First-principles data

* RbAu2Br7 (C2): HSE06 calculated minimum direct band gap 1.70 eV
* Mn3FeGaS6 (P63): HSE06 calculated minimum direct band gap 2.08 eV, volumetric mass density 3.16 g/cm³
* KSrCeBiO$_6$ (F-43m, #216): HSE06 calculated minimum direct band gap 3.69 eV
* uranium oxide (UO$_3$) (P2/m, #10): HSE06 calculated minimum direct band gap 3.75 eV; vs observed: UO3 (P21): band gap 2.17 eV (experimental value quoted from Idriss)
* mercury zinc fluoride (Hg$_2$ZnF$_6$) (R-3, #148): HSE06 calculated minimum direct band gap 3.80 eV, volumetric mass density 6.94 g/cm³, E$_{hull}$ (compound itself excluded from the hull) 80 meV atom⁻¹
* La4N2Te3 (C2/m): r²SCANh calculated minimum direct band gap 2.05 eV, volumetric mass density 6.09 g/cm³, E$_{hull}$ (compound itself excluded from the hull) 34 meV atom⁻¹
* SnCl$_2$F$_2$ (I4/mmm, #139): HSE06 calculated minimum direct band gap 3.96 eV
* beryllium chloride (BeCl$_2$) (Pa-3, #205): r²SCAN0 calculated minimum direct band gap 9.19 eV, volumetric mass density 1.90 g/cm³, E$_{hull}$ (compound itself excluded from the hull) 16 meV atom⁻¹; vs observed: BeCl2 (α' (metastable, orthorhombic body-centred, SiS2 type), Ibam): density 1.899 g/cm³
* rubidium copper manganese chloride (Rb$_2$CuMnCl$_6$) (P4$_2$/mnm, #136): PBE calculated minimum direct band gap 0.18 eV
* KSiBO4 (P63): HSE06 calculated minimum direct band gap 7.36 eV, volumetric mass density 2.88 g/cm³, E$_{hull}$ (compound itself excluded from the hull) 33 meV atom⁻¹
* RuBr3 (Pmmn): HSE06 calculated minimum direct band gap 1.33 eV
* cesium copper iodide (CsCuI$_2$) (I-42d, #122): HSE06 calculated minimum direct band gap 2.82 eV